Simulation summary

| Compound | Space group | System | Functional | Remark | Volume [Å³ per atom] | measured |
|---|---|---|---|---|---|---|
| Na4BiCo3O8 | R-3m | - | PBE+U | - | 11.7 | - |
| kotulskite (palladium monotelluride) | - | - | DFT-PBEsol | - | 21.0 | volume 21.17 Å³/atom (diffraction) |
| SnTi3C2Se2 | P3m1 | - | MS-PBEl | - | 15.6 | - |
| Sr9Cd4Bi9 | Pbam | +2% biaxial strain in the (010) plane | optB88-vdW | - | 37.0 | - |
| In2Zr2Se3S3 | Pm | +2% biaxial strain in the (001) plane | DFT-r2SCAN | - | 25.5 | - |
| Ba2IrAu | R3m | - | DFT-r2SCAN | - | 38.8 | - |
| Y6AsBi3Sb2 | C2 | - | DFT-PBEsol | - | 28.5 | - |
| TiFe4In | F-43m | +2.4% biaxial strain in the (111) plane | DFT-PBEsol | doubtful | 13.2 | - |
| Ir2Rh3Ag | P3m1 | -1.5% uniaxial strain along [0001] | DFT-PBEsol | - | 14.1 | - |
| neptunium hexaboride | P4/mmm | - | DFT (LDA) | - | 9.3 | - |
| ordered Al0.625Ga0.375As | Pmm2 | - | SevenNet-l3i5 (machine-learned potential) | - | 23.7 | - |
| C40 chromium disilicide | P6222 | -0.75% biaxial strain in the (0001) plane | DFT-r2SCAN | - | 11.5 | unstrained CrSi2 (P6422): volume 12.02 Å³/atom (diffraction) |
| TiNi7 | P-6m2 | - | MEAM (force field) | - | 11.5 | - |
| Mo2SSe3 | Cm | at 1 GPa | vdW-DF2 | - | 22.6 | - |
| Al2Cu | I41/amd | - | MACE-MPA-0 (machine-learned potential) | - | 15.1 | Al2Cu (I4/mcm): volume 14.96 Å³/atom (diffraction) |
| FePtAl | P63/mmc | - | vdW-DF-cx | - | 13.8 | - |